Calculated properties

Crystal & Space group & System & Functional & Remark & Result & lab value \\
\hline
Ni2AuIn4 & R-3m & - & GGA-PBEsol & - & formation enthalpy -0.14 eV atom⁻¹ & - \\
FrTl2Cl3(100) & No. 139 & 9.4 Å thin film & mBEEF & - & CBM depth below vacuum 1.90 eV & - \\
α-Cu3V2O8 & No. 2 & Al on the Cu site (4-fold site), 1 in every 6 substituted & GAM & doubtful & computed widest gap in the density of states around EF 0.868 eV & undoped Cu3V2O8 (P-1): band gap 2.18 eV (powder, diffuse reflectance) \\
zinc-blende BeSe & - & Fe on the Be site, 1 in every 27 substituted & WC & - & total spin moment per cell 3.998 μ_B; maximum local spin moment 3.118 μ_B & - \\
Co3N & No. 182 & Sb on the Co site, 1 in every 18 substituted & optB88-vdW & doubtful: it includes the strain energy of another functional's geometry & substitution energy E_sub 2.04 eV & - \\
Pd6AuZn2(010) & No. 69 & 10.9 Å thin film & r2SCAN+SOC & - & density of electronic states g(E) within roughly 0.2 eV on either side of the Fermi level 0.543 states/eV per atom & - \\
Al4Zr2C5 & R-3m & P substituting for C (next to 5 Al), 5% P & GGA-PBEsol & - & density of electronic states g(E) within roughly 0.4 eV on either side of the Fermi level 0.143 states/eV per atom & - \\
IrPt3(100) & No. 129 & 5.5 Å thin film & HSE & - & computed band gap Eg 0.00 eV & - \\
La2CuZnSi2 & No. 187 & - & SevenNet-l3i5 (machine-learned potential) & - & VRH shear modulus G 30.96 GPa; modulus of elasticity (Hill average) 81.62 GPa; elastic modulus C11 128.8 GPa; elastic modulus C12 58.41 GPa; elastic modulus C13 55.93 GPa; elastic modulus C33 87.91 GPa & - \\
Rh3Co & No. 194 & Pt on the Rh site, 1 in every 18 substituted & r²SCAN & - & spin polarization ratio near the Fermi energy -16.30 % & - \\
Pd3Al & No. 221 & - & HSE & - & density of electronic states g(E) within roughly 0.4 eV on either side of the Fermi level 0.529 states/eV per atom & - \\
Y3Au2Ag3(10-10) & No. 189 & 6.4 Å thin film & r²SCAN & - & mean nearest-neighbour distance 2.918 Å; slab thickness d between the centres of the outermost atoms 4.655 Å; minimum interatomic distance 2.892 Å & - \\
hexagonal UPt3(0001) & - & 9.9 Å thin film & r²SCAN & - & magnetic moment 0.47 μB/atom & - \\
BaAl2S4 & - & (100) film, about 8 Å thick (on the ordered crystal's own axes), with Se for the outermost S & GGA-PBEsol & - & mean nearest-neighbour distance 2.431 Å; out-of-plane distance between the outermost atoms 6.752 Å; first-neighbor distance from a substitutional site to the film's host atoms 2.379 Å & - \\
CaHfNi2(110) & No. 123 & 9.1 Å thin film & GGA-PBEsol & - & computed band gap Eg 0.00 eV & - \\
MgNb2Ir3(110) & No. 123 & 8.3 Å thin film & r²SCAN & - & surface energy σ 2.38 J m⁻² & - \\
Ba2PN3 & No. 2 & - & MACE-MPA-0+D3(BJ) (machine-learned potential) & - & lowest ω_opt(Γ) (< 0 if imaginary) 62.53 cm^-1 & - \\
Ru2AuAl3(110) & No. 123 & 10.9 Å thin film & SevenNet-0 (machine-learned potential) & - & surface energy σ 1.47 J m⁻² & - \\
Ta2AuAl & P4/mmm & - & r2SCAN+rVV10 & - & density of electronic states g(E) within roughly 0.2 eV on either side of the Fermi level 0.504 states/eV per atom; average Fermi velocity 4.236 10⁵ m/s & - \\
LaFeAl2O6 & No. 146 & - & GGA-PBEsol & not the ground state & computed widest gap in the density of states around EF 0.843 eV; computed highest occupied to lowest unoccupied eigenvalue gap 0.843 eV & - \\
ZrTaSn2S8 & No. 10 & - & HSE06+D3(BJ) & - & density of electronic states g(E) within roughly 0.4 eV on either side of the Fermi level 0.182 states/eV per atom & - \\
B8 AlAs & - & Ta on the Al site, 1 in every 18 substituted & r2SCAN+SOC & doubtful: it includes the strain energy of another functional's geometry & substitution energy E_sub 0.34 eV & - \\
Li2S(11-20) & No. 194 & 3.9 Å thin film & HSE06@PBE & - & computed smallest valence-to-conduction band gap at the same k-point 3.884 eV & - \\
Ruddlesden–Popper Sr3Ti2O7 & No. 139 & Ir on the Sr site (9-fold site), 1 in every 12 substituted & GGA-PBEsol & - & substitution energy E_sub 8.49 eV & - \\
AgCuAl3 & P-3m1 & - & GGA-PBEsol & - & lowest ω_opt(Γ) (< 0 if imaginary) 59.77 cm^-1 & - \\
CaNi4Si2(101) & No. 140 & 7.6 Å thin film & r²SCAN & - & workfunction 3.80 eV & - \\
Li2MgZnN2 & No. 160 & neutral Li antisite on the Mg site, periodic cell with 24 atoms & r²SCAN & - & computed widest gap in the density of states around EF 2.008 eV; computed highest occupied to lowest unoccupied eigenvalue gap 0.000 eV & - \\
RhCu6Ag2 & No. 44 & - & MACE-MPA-0 (machine-learned potential) & - & S-wave velocity of the polycrystalline material 2.143 km/s; Debye temperature from elastic wave velocities 299.9 K & - \\
RbK2H2F(110) & No. 139 & 11.2 Å thin film & HLE17 & - & ionisation energy 4.88 eV & - \\
Sr2Cu6As5 & I4/mmm & (101) surface, 8.2 Å film & PET-OMat-S (machine-learned potential) & doubtful: the cells may differ in a second way, such as a distortion that only some of them made, so their differences needn't come from the stated change & surface energy σ 0.57 J m⁻² & - \\
Ti2TaNbC2 & No. 156 & Hf on the Ta site (site 1 of 2), 25% Hf doping & HSEsol & - & density of electronic states g(E) within roughly 0.4 eV on either side of the Fermi level 0.554 states/eV per atom & - \\
Ni5SiSe2 & I4/mmm & - & rVV10 & - & lowest ω_opt(Γ) (< 0 if imaginary) 87.02 cm^-1 & - \\